Calculated properties

formula, space group, system, functional, remark, work function [eV], lab value
WTe2, Pmn2_1, "sheet, 2 layers", PW91, doubtful: the result may have an error that comes from the set-up or the analysis, 4.44, "WTe2 (Pmn21): work function 4.9 eV ((001) face, laser ARPES)"
Sn2S2SeTe, Cm, "sheet, 2 layers", r²SCAN+D3(BJ), doubtful, 5.76, -